DFT results

| Crystal | Space group | Case | expt. | Functional | Remark | Result |
|---|---|---|---|---|---|---|
| BiSbS3 | - | nanosheet, -0.8% in-plane biaxial strain | - | HSE06@PBE | - | calculated electronic band gap 1.47 eV |
| Au5Ba | P6/mmm, No. 191 | - | a = 5.69, c = 4.54 Å (CaZn5 type) | GGA-PBEsol | doubtful | lattice parameter c 4.514 Å |
| ordered Ge0.5Sn0.5O2 | F-43m, No. 216 | - | - | GGA-PBEsol | doubtful | reciprocal of the direction-averaged inverse hole effective mass 2.618 m_e |
| Ga5As3Sb2 | R3m | +1% biaxial strain in the (0001) plane | - | GGA-PBE | - | E_strain 1.718 meV per atom; average in-plane normal stress (+ tensile, − compressive) 1.121 GPa |
| rutile TiO2 | P42/mnm | - | smallest direct gap = 3.2 eV (rutile) | HSEsol | - | calculated smallest direct gap 3.252 eV |
| ordered Ta0.5Nb0.5P | P3m1, No. 156 | - | - | r²SCAN | doubtful | mean density of states in a window of roughly ±0.2 eV centred on EF 0.412 states/eV per atom |
| VNbTi2O8 | Pmmm, No. 47 | - | - | PET-OMat-S (machine-learned potential) | - | lowest ω_opt(Γ) (< 0 if imaginary) -238.0 1/cm |
| nickel digermanide | Cmce, No. 64 | -1% equibiaxial strain in (001) | NiGe2 (Cmce): a = 10.83, b = 5.763, c = 5.762 Å (on the paper's own axes) | r²SCAN | - | lattice constant a 10.72 Å; b lattice parameter 5.678 Å; lattice parameter c 5.764 Å; ρ 7.718 g/cm^3; ⟨dNN⟩ 2.475 Å; shortest Ge–X distance (X in the first shell) 2.467 Å |
| Zr2TaC3 | I4/mmm, No. 139 | - | - | PET-OMat-S (machine-learned potential) | - | ΔHf -0.84 eV atom⁻¹ |
| ordered MgGe0.5Si0.5O3 | R3, No. 146 | - | - | r²SCAN | - | static relative permittivity 9.8 |
| SnFe3 | Fm-3m, No. 225 | - | - | GGA-PBE | - | lowest ω_opt(Γ) (< 0 if imaginary) 168.5 1/cm |
| Al3P2As | P3m1, No. 156 | +0.75% equibiaxial strain in (10-10) | - | PET-MAD-S 1.6 (machine-learned potential) | - | lowest ω_opt(Γ) (< 0 if imaginary) 80.07 1/cm |